Crystal  Space group  System  Method  Remark  E_vac − E_VBM [eV]  experimental value
ordered Al0.5Ga0.5Se  -  sheet  LAK  doubtful  6.11  -
cadmium selenide  -  (110) film, ~9 Å thick  WC  -  5.70  -
WZ gallium arsenide  -  (11-20) face, 6.0 Å thick  PW91  -  5.36  GaAs (F-43m): ionisation energy 5.56 eV
matlockite PbFCl  -  (1 0 0) face, 4.1 Å thick  PBE+SOC  -  7.18  -
GST124  -  sheet  DFT-r2SCAN  doubtful  5.30  -
Li3AuH4O4  Cm  sheet, 1 layer  DFT (LDA)  doubtful  4.07  -
ordered In0.5Ga0.5N  Pmn21  (1 0 0) face, 8.4 Å thick  HSE06@PBE  -  6.26  -
t-hafnium oxide  -  (1 0 0) face, 3.5 Å thick  DFT-PBE  -  6.25  -
α-cadmium sulfate  -  (1 0 0) face, 9.9 Å thick  DFT-PBE  -  7.59  -
ordered Sn0.5Ge0.5Se0.5Te0.5  R3m  (11-20) face, 6.3 Å thick  DFT-PBEsol  -  4.56  -
AlVC2  P63mc  (10-10) face, 14.2 Å thick  DFT-PBEsol  -  5.17  -
orthorhombic lithium thiogallate  -  (1 1 0) face, 10.1 Å thick  HSE06@PBE  -  5.99  -
diamond cubic silicon  Fd-3m  (1 1 0) face, 9.6 Å slab, dangling bonds saturated with H  DFT-PBEsol  -  4.67  -
alpha-SnO  P4/nmm  sheet, 4 layers  PBE+D3(BJ)  -  4.21  SnO (P4/nmm): ionisation energy 4.65 eV (film, p-type, measured in air, photoelectron spectroscopy in air)
AgBiS  Pnma  (0 1 0) face, 4.4 Å thick  DFT-PBE  -  5.05  -
ordered GeS0.5Te0.5  Cm  (0 1 0) face, 6.0 Å thick  HSE06@PBE  -  5.29  -
cubic zinc sulfide  -  (1 1 0) face, 5.8 Å thick  RPBE  -  5.99  ionisation energy 7.5 eV ((110) face, photoemission)
PbCdTe2  R-3m  (11-20) surface, 6.7 Å film  DFT-PBEsol  -  4.61  -
ordered Cd0.5Zn0.5O  P3m1  (11-20) face, 6.8 Å thick  DFT (LDA)  -  6.03  -
Ga3P2As  P3m1  (11-20) face, 7.9 Å thick  rSCAN  -  5.56  -
KF  Fm-3m  (001) surface, 13.6 Å film  DFT-r2SCAN  -  6.35  KF (Fm-3m): ionisation energy 10.44 eV (photoelectric threshold)
Cu2O  Pn-3m  (111) surface, 7.4 Å film  DFT-PBEsol  -  4.89  ionisation energy 5.62 eV (cuprite, simple cubic, (111) face, 300 K, photoemission with 6 eV laser light)
ordered Cs0.5Rb0.5O  Imm2  (1 0 0) face, 10.5 Å thick  PBE+D4  -  1.95  -
SrCaPBr  P4/mmm  (110) surface, 6.1 Å film  PBEsol+D3(BJ)  -  3.56  -